{"formula": "LiLuGe2O6", "sg": "No. 149", "xc": "DFT (r2SCAN)", "net magnetic moment μ [μB per atom]": 0.00}
{"formula": "Ba(OH)2·3H2O", "sg": "No. 6", "xc": "DFT (r2SCAN)", "mean atomic volume [Å^3/atom]": 9.8, "experimental value": "BaH8O5 (Pnma): volume 9.28 Å³/atom (diffraction)"}
{"formula": "KAuTe", "sg": "Pmma", "xc": "rev-vdW-DF2", "mean atomic volume [Å^3/atom]": 35.6, "experimental value": "KAuTe (P63/mmc): volume 30.36 Å³/atom (diffraction)"}
{"formula": "As2Te3", "sg": "No. 8", "xc": "rev-vdW-DF2", "computed smallest direct gap [eV]": 0.28, "experimental value": "As2Te3 (C2/m): band gap 1.0 eV (298 K)"}
{"formula": "Ti6Al2CO", "sg": "No. 128", "xc": "DFT (r2SCAN)", "net magnetic moment μ [μB per atom]": 0.00}
{"formula": "Rb2CaCl4", "sg": "No. 139", "xc": "r²SCAN+rVV10", "density [g/cm3]": 2.56, "energy above the convex hull of competing phases [meV/atom]": 24, "atomization energy per atom [eV/atom]": 3.81}
{"formula": "Ba2CuTaO6", "sg": "No. 225", "xc": "DFT (r2SCAN)", "computed smallest direct gap [eV]": 1.00}
{"formula": "Li4MgS3", "sg": "P-43m", "xc": "r²SCAN+rVV10", "mean atomic volume [Å^3/atom]": 18.9}
{"formula": "SrSiN2", "sg": "No. 122", "xc": "DFT (r2SCAN)", "ΔEf [eV/atom]": -1.33}
{"formula": "HfIr2Sn2Sb", "sg": "No. 115", "case": "(103) face", "xc": "DFT (r2SCAN)", "surface energy per unit area [J/m2]": 1.25}
{"formula": "Sc2S3", "sg": "Pbcn", "xc": "r²SCAN+rVV10", "mean atomic volume [Å^3/atom]": 20.4}
{"formula": "AuMo2S4Br", "sg": "No. 25", "xc": "DFT (r2SCAN)", "ΔEf [eV/atom]": -0.76}